MACE-MPA-0 (machine-learned potential) predicts that PbCO4 [P4/nbm] has a Hill-averaged shear modulus GH of 18.15 GPa, an E_VRH of 49.11 GPa, a C11 of 77.12 GPa, a C12 of 48.66 GPa, a C13 of 38.64 GPa and a C33 of 96.41 GPa. EAM (force field) gives FeCoPdAu [Pmmm] a Hill-averaged shear modulus GH of 52.08 GPa, an E_VRH of 142.1 GPa, a Hill-averaged Poisson ratio of 0.364, a longitudinal wave velocity of the polycrystalline aggregate of 4.381 km s⁻¹, an aggregate shear-wave velocity VS of 2.024 km s⁻¹ and a θD from the mean sound velocity of 284.0 K. PBEsol predicts that Ba2ZrSnO6 [P4/mmm] (on the lattice of Sr2ZrSnO6) has a Hill-averaged shear modulus GH of 109.3 GPa, an E_VRH of 276.0 GPa, a C11 of 338.6 GPa, a C12 of 141.8 GPa and a C13 of 106.1 GPa. As measured, unstrained RuAl (Pm-3m) has a shear modulus of 106 GPa (polycrystal, experimental column of Table 8), a Young's modulus of 271 GPa (polycrystal, experimental column of Table 8) and a Poisson's ratio of 0.28 (polycrystal, experimental column of Table 8). PET-OMat-S (machine-learned potential) gives ruthenium monoaluminide (RuAl) [Pm-3m] (lattice parameters set to NiAl values) a Hill-averaged shear modulus GH of 143.7 GPa, an E_VRH of 376.2 GPa, a C11 of 461.7 GPa, a C12 of 260.7 GPa, a C44 of 182.7 GPa and a Hill-averaged Poisson ratio of 0.309. MACE-MPA-0 (machine-learned potential) gives GaBPSb [Pmm2] (remark: doubtful: the cell is unstable against strain in DFT) a Hill-averaged shear modulus GH of 31.35 GPa, an E_VRH of 82.94 GPa, a Hill-averaged Poisson ratio of 0.323, a longitudinal wave velocity of the polycrystalline aggregate of 4.830 km s⁻¹, an aggregate shear-wave velocity VS of 2.470 km s⁻¹ and a θD from the mean sound velocity of 309.6 K. MACE-MPA-0+D3(BJ) (machine-learned potential) gives Cs2PbSe3 [C2/m] a Hill-averaged shear modulus GH of 5.60 GPa, an E_VRH of 14.91 GPa, a Hill-averaged Poisson ratio of 0.331, a longitudinal wave velocity of the polycrystalline aggregate of 2.123 km s⁻¹, an aggregate shear-wave velocity VS of 1.067 km s⁻¹ and a θD from the mean sound velocity of 104.2 K. PET-MAD-S 1.6 (machine-learned potential) predicts that Zr4GeP7 [Pm] has a Hill-averaged shear modulus GH of 75.80 GPa, an E_VRH of 188.3 GPa, a Hill-averaged Poisson ratio of 0.242, a longitudinal wave velocity of the polycrystalline aggregate of 6.485 km s⁻¹, an aggregate shear-wave velocity VS of 3.784 km s⁻¹ and a θD from the mean sound velocity of 485.0 K. PET-OMat-S (machine-learned potential) predicts that ScMgBiSb [P4/nmm] has a Hill-averaged shear modulus GH of 22.46 GPa, an E_VRH of 58.53 GPa, a C11 of 79.11 GPa, a C12 of 49.80 GPa, a C13 of 27.21 GPa and a C33 of 81.43 GPa.